Simulation summary

1. Ti3ScB6 [Amm2]: r2SCAN meta-GGA magnetization M 0.00 μB per atom
2. BSe [P-3m1]: HSE06+D3 calculated Eg^dir 3.91 eV, calculated electronic band gap Eg with SOC included 2.47 eV, density 4.78 g/cm^3, decomposition energy ΔEd (compound minus competing phases) 15 meV per atom
3. ordered Mg0.5Zn0.5S (102) surface [I-42d]: r2SCAN meta-GGA ionization energy 6.53 eV
4. Pb3Y [I4/mmm]: r2SCAN meta-GGA volume 29.0 Å3/atom; vs expt.: Pb3Y (Pm-3m): volume 27.89 Å³/atom (diffraction)
5. GaMoO3 [P63/mmc]: r2SCAN+U magnetization M 0.00 μB per atom
6. Y5SiTe5 [C2/m]: Eliashberg theory (on r2SCAN's linear response, with PBEsol's spin-orbit correction) thermodynamic critical field μ₀H_c(T = 0 K) 0 mT
7. SnCuAgTe3 (102) surface [P2_1/m]: r2SCAN+rVV10 γ_surf 0.34 J m-2
8. Mo7TaK8O24 [Pm-3m], pH: 7: a Pourbaix diagram (r2SCAN, with tabulated energies of ions and oxides) thermodynamic driving force for aqueous decomposition at pH 7 and a potential of 1.23 V 0.28 eV atom⁻¹, fraction of non-O, non-H atoms dissolved or released as gas at pH 7 and 1.23 V 94 %, volume ratio of oxygen-containing solid products to the parent phase at pH 7 and 1.23 V 0.1
9. HfSeS (01-13) surface [P3m1]: r2SCAN+D4 γ_surf 0.44 J m-2
10. IrAlSi6 [R-3]: r2SCAN meta-GGA shear modulus μ 47 GPa, tensile modulus 124 GPa
11. Ti3CN [R3m]: GGA-PBEsol volume 11.3 Å3/atom
12. AlHTe [Pbca]: a calculation of effective masses (r2SCAN on HSE06+D3's structure, without spin-orbit coupling) separation ΔE between the top valence band and the next lower band at the hole band edge 0.36 eV
13. P2S3 [P2_1/c], temperature: 300: r2SCAN+rVV10 κ_lat along the highest-conductivity axis (T = 300 K, r2SCAN+rVV10) 9.6 W/m-K, isotopically pure average lattice thermal conductivity at 300 K (r2SCAN, BTE) 4.87 W/m-K, 4-phonon to total scattering rate ratio for heat-carrying modes (phonon BTE, r2SCAN, 300 K) 9.0 %, phonon mean-free-path at a normalised accumulated thermal conductivity of 0.5 at 300 K (Peierls–Boltzmann equation, r²SCAN) 15.3 nm, lattice thermal conductivity κa at 300 K from r2SCAN BTE calculations 3.94 W/m-K, κph(300 K) parallel to b from the Peierls–Boltzmann equation at the r²SCAN level 1.00 W/m-K
14. ordered Hf0.25Zr0.75O2 [P-43m]: r2SCAN meta-GGA volume 11.1 Å3/atom
15. TbPoF (221) surface [P2_13]: r2SCAN meta-GGA γ_surf 0.46 J m-2
16. UCo [I213], (321) surface, no spin: r2SCAN meta-GGA γ_surf 2.24 J m-2
17. Ni6BiO8 [Fm-3m]: r2SCAN meta-GGA density 7.42 g/cm^3, E_coh 4.47 eV atom⁻¹, total density of states (TDOS) at EF 0.167 per eV per atom
18. MoHf2Te2 [I4/mmm]: optB86b-vdW magnetization M 0.00 μB per atom
19. ReHf2B2 [P4/mbm]: GGA-PBEsol magnetization M 0.00 μB per atom
20. ScLu3Si4O14 [P2]: HSE06 hybrid DFT magnetization M 0.00 μB per atom
21. Be5Pd [F-43m]: r2SCAN meta-GGA density 4.72 g/cm^3, decomposition energy ΔEd (compound minus competing phases) -54 meV per atom, E_coh 4.17 eV atom⁻¹, total density of states (TDOS) at EF 0.15 per eV per atom; vs expt.: Be5Pd (phase not stated): density 4.67 g/cm³ (X-ray density)
22. cubic perovskite NbBaO3, spin-orbit: if heavy: anisotropic Eliashberg theory in r2SCAN r2SCAN superconducting critical temperature from the anisotropic Eliashberg equations with any spin–orbit coupling (SOC) correction applied 0.0 K
23. AlZrLi2B8 [P6/mmm]: r2SCAN meta-GGA heat of formation -0.31 eV atom⁻¹
24. CuV2Ti (100) surface [P4/nmm]: r2SCAN meta-GGA workfunction 3.76 eV
25. CsCuZnTiSe4 [Ama2]: HSEsol electronic dielectric constant 4.85, frequency of the lowest Γ-point optical mode 33 cm⁻¹, wavenumber of the highest vibrational mode at the Brillouin zone center with TO–LO splitting 384 cm⁻¹
26. SnHfSe4 [P2/c], carriers: electrons, per-atom: 0.05: r2SCAN meta-GGA r2SCAN-calculated critical temperature for superconductivity at an electron doping level of 0.05 per atom 1.2 K, r2SCAN-based critical temperature for superconductivity in anisotropic theory under n-type doping of 0.05 electrons per atom 1.2 K, r2SCAN λep at 0.05 e⁻/atom doping 0.46, Allen-Dynes logarithmic average frequency ωln for n-type doping of 0.05 carriers per atom, calculated with r2SCAN 12.5 meV
27. Hg6TeO6F6 [R-3]: r2SCAN meta-GGA shear modulus μ 24 GPa, tensile modulus 68 GPa
28. Sc3TeSe [P21/m]: r2SCAN meta-GGA volume 23.7 Å3/atom
29. InIrMg [P4_2/mnm]: r2SCAN meta-GGA magnetization M 0.00 μB per atom
30. BePo [P63mc], temperature: 900, bands: hse06, carriers: electrons, doping: 19: AMSET without the carriers' screening of phonons (r2SCAN's bands fitted to HSE06's, with spin-orbit coupling) AMSET electron drift mobility at T = 900 K 72 cm² V⁻¹ s⁻¹, AMSET electron mobility along the second-best axis at 900 K 69 cm² V⁻¹ s⁻¹, fraction of electron scattering due to polar phonons in the pure crystal at 900 K 67 %, polar optical phonon scattering rate of electrons in the pure crystal at 900 K 42.1 per ps, μe (n = 10¹⁹ cm⁻³, 900 K, AMSET) 49 cm² V⁻¹ s⁻¹, σ (AMSET, ne = 10¹⁹ cm⁻³, T = 900 K) 78 S/cm
31. YMoB2O6 [R-3], temperature: 300: Boltzmann equation in r2SCAN (remark: without scattering by spins) orientation-averaged phonon thermal conductivity at 300 K from r²SCAN Boltzmann transport calculations 11.75 W/m-K, 300 K lattice thermal conductivity (LTC) in the lowest-κ direction from r2SCAN Boltzmann transport calculations 10.68 W/m-K, ratio of κL in the most conductive direction to that in the least conductive at 300 K (Boltzmann transport, r²SCAN) 1.15
32. Ni4Co3LiSi14 [C2/m]: r2SCAN meta-GGA volume 12.3 Å3/atom